DFT results

Measurements on GaCuS2 (I-42d) find a volume of 18.75 Å³/atom (diffraction). With DFT (LDA), we obtain for GaCuS2 (Pmn21) an atomic volume of 15 Å³/atom. With HSEsol, we obtain for ordered Zr0.5Hf0.5O2 (P4/mmm) a theoretical smallest direct gap of 4.846 eV. With DFT (LDA), we obtain for ordered Cs0.5Li0.5S (P3m1) a harmonic average of the effective mass of holes over crystal directions of 1.994 m0. Calculations on ordered Ga0.125Al0.875As (P-4m2) ((001) plane strained biaxially by +3%) with DFT-PBEsol yield an atomic volume of 23 Å³/atom.